First-principles data

According to HSE06, Mg4ReN5 in I-4 has a calculated bandgap energy of 3.1 eV.

According to r²SCAN+U+rVV10, cesium trichlorochromate(II) in I4/mcm has a calculated bandgap energy of 0.3 eV.

At the HSE06 level, Cs4CaCdSe4 in I222 shows a calculated bandgap energy of 3.1 eV.

According to HSE06, lead oxymolybdate in C2/m has a calculated bandgap energy of 3.8 eV. Measurements on it find a band gap of 4.25 eV (single crystal, optical absorption edge).

According to an optimally tuned hybrid with spin-orbit coupling, IrPSe in P2_13 has a calculated bandgap energy of 1.8 eV.

At the G0W0 with spin-orbit coupling level, Tl3Mg2F7 in I4/mmm shows a calculated bandgap energy of 6.0 eV.

At the HSE06 level, Mg4(CN2)N2 in R-3m shows a calculated bandgap energy of 4.1 eV.

At the r2SCAN level, NaNi2TeO6 in C2 shows a calculated bandgap energy of 0.7 eV.

According to HSE06, Li2MgS2 in Pmn2_1 has a calculated bandgap energy of 4.5 eV.

According to HSE06, lead zirconate titanate 50/50 in P4mm has a calculated bandgap energy of 3.5 eV.

According to r2SCAN, CuFeO(AsO4) in C2/c has a calculated bandgap energy of 1.2 eV.

At the DD-RSH-CAM with spin-orbit coupling level, CsLiHg2Br6 in P1 shows a calculated bandgap energy of 4.6 eV.